First-principles data

When tetragonal NbW8 (I4/mmm) is calculated with MS2, the calculated energy band gap is 0.00 eV.
We ran rSCAN on triclinic Cu2HgSiS2TeSe (P1) and found that its calculated energy band gap is 0.51 eV.
Measurements on ZnInGaO4 (amorphous) find an electron mass of 0.34 m_e. When orthorhombic ZnInGaO4 (Imma) is calculated with r2SCAN, the me* is 0.23 m0.
When orthorhombic Ta2Ni3PdAu2 (Ibam) (ordered, space group Ibam, 50% unlike pairs) is calculated with EAM (force field), the compression modulus is 169 GPa.
When tetragonal Cs2TaOI5 (I4mm) is calculated with LDA, the directional harmonic mean hole mass ⟨1/mh*⟩⁻¹ is 0.593 m0.
When rhombohedral InGa3Al3As7 (R3m) ((0001)-plane biaxial strain: -2.25%) is calculated with HSE06, the mean atomic volume is 22.9 Å3/atom.
In experiments on unstrained C6H6 (Pbca), the band gap is 7.6 eV (lower end of the quoted range of measured gaps). When benzene I (C6H6) (+2.25% (010) biaxial strain, out-of-plane dimension fixed) is calculated with MN12-SX, the calculated energy band gap is 5.27 eV.
We ran PBEsol on orthorhombic Y3InS6 (Cmc2_1) and found that its me* is 0.80 m0.
When monoclinic HfTa2Pt2S10 (C2/m) is calculated with r2SCAN+D3(BJ), the mean atomic volume is 20.0 Å3/atom.
We ran PBEsol on rhombohedral Ga6BP6Sb (R3m) and found that its formation enthalpy is -0.20 eV atom⁻¹.
We ran HSE06+D3 on AlGaS2 (Cm) and found that its avg. NN distance at the S site (3 neighbors) is 2.320 Å.
We ran PBEsol on monoclinic ordered ZnGa0.5Al0.5 (C2/m) ((001)-plane biaxial strain: -1.2%) and found that its total energy per atom referenced to zero strain is 2.479 meV per atom and its avg. in-plane stress (+ = tension) is -2.106 GPa.